inverse Heusler Sc$_2$FeSi was studied in hybrid DFT (HSE06), where its computed minimum direct band gap equals 0.57 eV.

Within HSE06+D3, BeHfTe3 (Cmc21) is found to have a computed minimum direct band gap of 0.20 eV, a computed band gap including spin-orbit coupling of 0.00 eV, a density of 7.17 g/cm3 and an energy relative to the most stable decomposition products of 126 meV atom⁻¹.

Within r2SCAN+U, CuNbO$_3$ (No. 161) is found to have a computed minimum direct band gap of 1.56 eV. Measurements on CuNbO3 (C2/m) find a smallest direct gap of 2.09 eV (powder, diffuse reflectance).

Mg2SiO4 (Imma) was studied in hybrid DFT (HSE06), where its computed minimum direct band gap equals 6.27 eV, its density equals 3.44 g/cm3 and its energy relative to the most stable decomposition products equals 58 meV atom⁻¹. In the lab, Mg2SiO4 (forsterite, Pnma) shows a band gap of 8.4 eV (single crystal) and a density of 3.22 g/cm³ (theoretical density).